tetragonal AlGa₄P₅ [I4̄m2, No. 119] (at 4.5 GPa) was studied in DFT (PBEsol), where its mean atomic volume equals 19.2 Å³/atom. cubic SnRhHfLi [F4̄3m, No. 216] was studied in hybrid DFT (HSE06), where its mean atomic volume equals 16.2 Å³/atom. trigonal ZrW₃S₇Te [P3m1, No. 156] (at 1 GPa) was studied in r2SCAN+D3(BJ), where its mean atomic volume equals 19.4 Å³/atom. Within rev-vdW-DF2, hexagonal CdSnSeTe [P6₃mc, No. 186] is found to have a mean atomic volume of 33.5 Å³/atom. Within DFT (r2SCAN), orthorhombic Zn₄RhIrSr₂ [Amm2, No. 38] is found to have a mean atomic volume of 21.3 Å³/atom. Within BEEF-vdW, trigonal SnCd₂S₃ [P3̄m1, No. 164] is found to have a mean atomic volume of 22.7 Å³/atom. LaSnSbO6 [P312] was studied in MACE-MPA-0 (machine-learned potential), where its mean atomic volume equals 14.6 Å³/atom. Within rev-vdW-DF2, HfTiZr2Te8 [C2] is found to have a mean atomic volume of 29.0 Å³/atom. monoclinic FeMn₅Pd₆ [C2/m, No. 12] was studied in MACE-MPA-0 (machine-learned potential) (remark: not the ground state), where its mean atomic volume equals 15.1 Å³/atom. monoclinic TaHf₂S₄Se₂ [Cm, No. 8] was studied in rev-vdW-DF2, where its mean atomic volume equals 21.8 Å³/atom. Within MACE-MPA-0 (machine-learned potential), tetragonal CuSO₄ [I4̄, No. 82] (remark: doubtful: it relaxed to a cell whose proportions differ from the given one's by over 8%) is found to have a mean atomic volume of 14.4 Å³/atom. As measured, CuSO4 (Pnma) has a volume of 11.30 Å³/atom (diffraction). monoclinic ZnHgTe₂ [Pm, No. 6] was studied in PET-MAD-S 1.6+D3(BJ) (machine-learned potential), where its mean atomic volume equals 31.2 Å³/atom. orthorhombic Pd₃AgNb₆ [Amm2, No. 38] was studied in DFT (PBEsol), where its mean atomic volume equals 16.6 Å³/atom. Within hybrid DFT (HSE06), B2 RuAl [Pm-3m] (-1.6% biaxial strain in the (110) plane) is found to have a mean atomic volume of 12.9 Å³/atom. When unstrained RuAl (Pm-3m) is measured, the volume is 13.39 Å³/atom (diffraction). CrGe2 [P6222] was studied in PET-OMat-S (machine-learned potential), where its mean atomic volume equals 14.1 Å³/atom. rhombohedral IrO₃ [R3̄c, No. 167] (-1% biaxial strain in the (11-20) plane) was studied in DFT (PBEsol), where its mean atomic volume equals 10.5 Å³/atom. triclinic AuAg₃O₆ [P1, No. 1] was studied in DFT (r2SCAN), where its mean atomic volume equals 12.7 Å³/atom. Within DFT (LDA), PdIn5 [P4/mmm] (+0.75% uniaxial strain along [110]) is found to have a mean atomic volume of 24.0 Å³/atom. Sr4CaZn [P4/mmm] (-3.6% biaxial strain in the (001) plane) was studied in PET-MAD-S 1.6 (machine-learned potential), where its mean atomic volume equals 42.2 Å³/atom. trigonal TiIn₂F₆ [P3̄m1, No. 164] (+2.4% uniaxial strain along [1-100]) was studied in PET-MAD-S 1.6 (machine-learned potential), where its mean atomic volume equals 16.1 Å³/atom. Sc8Te3Se9 [C2] (+1.5% biaxial strain in the (010) plane) was studied in DFT (PBEsol), where its mean atomic volume equals 24.9 Å³/atom. tetragonal MgC₂ [P4₂/mnm, No. 136] (-0.8% biaxial strain in the (001) plane) was studied in MS2, where its mean atomic volume equals 12.4 Å³/atom. triclinic Au₅SbS₄ [P1̄, No. 2] was studied in DFT (PBEsol), where its mean atomic volume equals 21.1 Å³/atom. cubic MnTlF₃ [Pm3̄m, No. 221] (-2% uniaxial strain along [001]) was studied in DFT (PBEsol), where its mean atomic volume equals 14.8 Å³/atom. Within EAM (force field), tetragonal NiW₇ [I4/mmm, No. 139] is found to have a mean atomic volume of 15.5 Å³/atom. Mg2Al2FeS6 [C2/m] was studied in BEEF-vdW (remark: doubtful: the cell isn't fully relaxed), where its mean atomic volume equals 17.9 Å³/atom. trigonal Sn₃Ni₂ [P3̄m1, No. 164] was studied in DFT (PBEsol), where its mean atomic volume equals 18.5 Å³/atom. Within DFT (PBEsol), orthorhombic YLa₃Cd₂O₈ [Amm2, No. 38] is found to have a mean atomic volume of 15.3 Å³/atom. Within DFT (PBEsol), M'-type TaLuO₄ (-1.5% biaxial strain in the (010) plane) is found to have a mean atomic volume of 11.6 Å³/atom. Experimentally, unstrained TaLuO4 (P2/c) has a volume of 11.92 Å³/atom (diffraction). Within DFT (r2SCAN), orthorhombic ZnRuLaSr₃O₈ [Amm2, No. 38] (-1.6% biaxial strain in the (100) plane) is found to have a mean atomic volume of 13.7 Å³/atom. Within AM05, Co3Ni [R-3m] (-3% biaxial strain in the (0001) plane) is found to have a mean atomic volume of 9.9 Å³/atom. Nb4W3Mo2 [P-3m1] was studied in DFT (PBEsol), where its mean atomic volume equals 16.3 Å³/atom.